Q: What does DFT-r2SCAN give for Sc3Ir10Zn7 (C2/m, no. 12)?
A: The volume is 14.4 Å³ per atom.

Q: What does DFT-r2SCAN give for HgIn2S4 (I-42m, no. 121)?
A: The volume is 25.9 Å³ per atom.
In experiments on HgIn2S4 (Fd-3m), the volume is 22.57 Å³/atom (diffraction).

Task: estimate the DFT-r2SCAN result for CaCrO3 (Pnma, no. 62).
Answer: volume 10.4 Å³ per atom

Q: What does DFT-r2SCAN give for RbPaS3 (I4/mcm)?
A: The volume is 29.0 Å³ per atom.

Task: estimate the DFT-r2SCAN result for Li2TlAgF6 (R-3, no. 148).
Answer: volume 15.2 Å³ per atom

Task: estimate the DFT-r2SCAN result for SrSiO3 (Pm-3m).
Answer: volume 9.8 Å³ per atom
Experimentally, SrSiO3 (C2/c) has a volume of 14.92 Å³/atom (293 K, diffraction).

Task: estimate the DFT-r2SCAN result for HfMnCo2 (Fm-3m).
Answer: volume 13.8 Å³ per atom

Task: estimate the DFT-r2SCAN result for Rb2CuVS4 (Fddd, no. 70).
Answer: volume 26.9 Å³ per atom
Experimentally, it has a volume of 26.55 Å³/atom (293 K, diffraction).

Q: What does r2SCAN+rVV10 give for YHBr (R-3m, no. 166)?
A: The volume is 20.2 Å³ per atom.

Q: What does DFT-r2SCAN give for LuNi2B2 (I4/mmm)?
A: The volume is 10.7 Å³ per atom.

Q: What does DFT-r2SCAN give for Fe4RhP (P-3m1, no. 164)?
A: The volume is 11.9 Å³ per atom.

Task: estimate the DFT-r2SCAN result for K7Cu2F11 (I4/mmm, no. 139).
Answer: volume 16.3 Å³ per atom

Q: What does DFT-PBE give for HoNiBi (F-43m, no. 216)?
A: The volume is 22.5 Å³ per atom.

Q: What does r2SCAN+U give for BaCdCo2O5 (P4mm, no. 99)?
A: The volume is 12.3 Å³ per atom.

Q: What does DFT-r2SCAN give for Ge(SeO3)2 (P2_1/c, no. 14)?
A: The volume is 14.2 Å³ per atom.

Q: What does r2SCAN+rVV10 give for Na2CdCl4 (I-42d)?
A: The volume is 24.4 Å³ per atom.

Task: estimate the DFT-r2SCAN result for IrAu3Zn5 (I4mm, no. 107).
Answer: volume 14.9 Å³ per atom

Q: What does DFT-r2SCAN give for BaGd2P2 (I4/mmm, no. 139)?
A: The volume is 30.8 Å³ per atom.

Q: What does DFT-r2SCAN give for NaMgCd3P3 (P21/m)?
A: The volume is 22.4 Å³ per atom.

Q: What does DFT-r2SCAN give for Sr2Lu2Hg3O8 (R-3m, no. 166)?
A: The volume is 17.4 Å³ per atom.

Task: estimate the DFT-PBE result for CsKSrSn4 (R3m, no. 160).
Answer: volume 38.9 Å³ per atom

Q: What does DFT-r2SCAN give for ZrIrBe (P-62m, no. 189)?
A: The volume is 15.6 Å³ per atom.

Q: What does DFT-r2SCAN give for Nb2MoB2 (P4/mbm, no. 127)?
A: The volume is 12.2 Å³ per atom.

Task: estimate the r2SCAN+U+rVV10 result for CaCoSi2O6 pyroxene.
Answer: volume 11.0 Å³ per atom
In the lab, it shows a volume of 11.09 Å³/atom (diffraction).